According to GGA-PBEsol, AlGaPSb (space group #25) (remark: doubtful: the gap is so narrow that the bands may be inverted) has a CBM effective mass of 0.15 m₀.
According to EAM (force field), AgAlNiPt (space group #47) (remark: doubtful: it relaxed to a cell whose proportions differ from the given one's by over 8%; without LO-TO splitting) has a highest optical phonon frequency at Γ of 302 cm⁻¹.
At the GFN1-xTB (tight binding) level, zinc-blende AsB shows a CBM effective mass of 0.35 m₀.
At the PBE+D3(BJ) level, Al3InO8Zn2 (space group #8) ((100) biaxial strain, ε = -1.5%) shows a CBM effective mass of 0.29 m₀.
According to PBE0, Be2Mg2Se3Te (space group #160) has a computed VBM–CBM gap of 2.53 eV.
According to HSE06@PBE, Ag3AsS3 (space group R3c) (+1.5% uniaxial strain along [0001]) has a computed VBM–CBM gap of 1.65 eV. In the lab, unstrained Ag3AsS3 (proustite, R3c) shows a band gap of 1.85 eV (powder, diffuse reflectance spectroscopy).
According to LDA, AgNO2 (space group #44) has a hole effective mass m_h* harmonically averaged over directions of 1.294 m₀.
According to GGA-PBEsol, C2In2Ti3Zr3 (space group #99) (remark: doubtful: it includes the strain energy of another functional's geometry) has a ΔH_f of -0.57 eV/atom.
According to HSE06@PBE, a freestanding sheet of GaSe has an E_vac − E_CBM of 3.36 eV.
According to optB88-vdW, Bi2FeO6Sc (space group #146) (-1.5% uniaxial strain parallel to [0001]) (remark: not the ground state) has a maximum atom-resolved spin moment of 3.925 μ_B.
According to PBE+D3(BJ), BrINa6O2 (space group #123) has a computed VBM–CBM gap of 2.12 eV.
At the HSE03 level, rock-salt SSr shows a computed lowest direct bandgap of 3.754 eV. Experiment gives it a smallest direct gap of 4.83 eV (NaCl structure, 2 K, at X).
At the rev-vdW-DF2 level, Bi3GeSbTe7 (space group #156) ((0001) biaxial strain, ε = -3%) (remark: doubtful: the gap is so narrow that the bands may be inverted) shows a hole effective mass m_h* harmonically averaged over directions of 0.089 m₀.
According to GGA-PBE, F2Sn (space group #92) ((110) biaxial strain, ε = -1%) has a computed VBM–CBM gap of 3.27 eV.
According to r²SCAN, Fe2Ni (space group #67) has a ΔH_f of -0.01 eV/atom.
According to r²SCAN+D3(BJ), Se4TeZn5 (space group #44) (remark: doubtful: it includes the strain energy of another functional's geometry) has a ΔH_f of -0.76 eV/atom.
According to EAM (force field), AgAlMo12Pt2 (space group #10) ((010) biaxial strain, ε = -3%) has a mean atomic volume of 15.6 Å^3/atom.
According to GGA-PBE, a freestanding sheet of MoSeTe (remark: doubtful) has an ionization potential of 5.50 eV.
At the optB88-vdW level, BrHfN (space group #59) (at 8 GPa) shows a computed VBM–CBM gap of 2.29 eV.
According to LDA, 4H-GeC (space group P63mc) (+2% biaxial strain in the (0001) plane) has a strain energy of 14.41 meV atom⁻¹ and a mean biaxial stress (tension positive) of 9.702 GPa.
At the MACE-MPA-0 (machine-learned potential) level, RhNiAl2 (space group P4/mmm) (at 1.5 GPa) shows a mean atomic volume of 12.7 Å^3/atom.
At the GGA-PBE level, Au shows a DOS within ~0.2 eV of E_F of 0.292 states/eV per atom, a Fermi velocity averaged over the Fermi surface of 13.27 10⁵ m/s, a G_VRH of 18.48 GPa, an E_VRH of 53.11 GPa, an elastic tensor component C11 of 155.1 GPa and an elastic tensor component C12 of 133.4 GPa. As measured, it has a shear modulus of 28 GPa (hard), a Young's modulus of 78 GPa (isotropic), a C11 of 192.44 GPa (single crystal, 296.5 K) and a C12 of 157 GPa (fcc, single crystal, 298 K).
According to PBE+D3(BJ), NbWS4 (space group P-6m2) (+3% biaxial strain in the (0001) plane, other dimensions held) has a DOS within ~0.2 eV of E_F of 0.461 states/eV per atom, a strain energy of 25.46 meV atom⁻¹ and a mean biaxial stress (tension positive) of 7.385 GPa.
At the GGA-PBE level, Ga3Ge2 (space group #127) shows a mean atomic volume of 19.7 Å^3/atom.
At the SevenNet-0 (machine-learned potential) level, Cs-I (remark: doubtful: the result may have an error that comes from the set-up or the analysis) shows an elastic tensor component C11 of 0.00 GPa, an elastic tensor component C12 of 0.00 GPa and an elastic tensor component C44 of 0.00 GPa. In the lab, Cs (Im-3m) shows a C11 of 2.47 GPa (bcc, single crystal, 78 K), a C12 of 2.06 GPa (cubic, single crystal, 78 K) and a C44 of 1.48 GPa (bcc, single crystal, 78 K).
According to LDA, As5GaIn5N (space group #8) has a mean atomic volume of 24.4 Å^3/atom.
According to GGA-PBEsol, a freestanding sheet of S2V has a DOS within ~0.2 eV of E_F of 0.568 states/eV per atom, a spin polarization around the Fermi energy of -11.47 %, an in-plane ⟨Y_2D⟩ of 95.42 N/m and a maximum atom-resolved spin moment of 0.671 μ_B.
At the PW91 level, BaMgS2 (space group #166) shows a CBM effective mass of 0.45 m₀.
At the GGA-PBEsol level, ScInAlGaN4 (space group Imma) (-0.8% biaxial strain in the (010) plane) shows a unit-cell edge length a of 6.088 Å, a unit-cell parameter b of 6.253 Å, a lattice constant c of 8.609 Å, a ρ of 6.334 g cm⁻³, a mean nearest-neighbour distance of 2.113 Å and a shortest In–X distance (X in the first shell) of 2.237 Å.
According to GGA-PBE, NbP2V (space group #44) (-4.5% equibiaxial strain in (001), other strain components zero) has a mean nearest-neighbour distance of 2.367 Å, a shortest V–X distance (X in the first shell) of 2.335 Å and a maximum distance from V to its first-shell neighbors of 2.359 Å.
At the LDA level, wurtzite CdSe (space group #186) (remark: without LO-TO splitting) shows a highest optical phonon frequency at Γ of 193 cm⁻¹.
At the PET-MAD-S 1.6 (machine-learned potential) level, GaAlSb2 (space group R3m) (-1% biaxial strain in the (0001) plane) shows a frequency of the lowest Γ-point optical mode (negative values denote imaginary frequencies) of 45.77 cm⁻¹.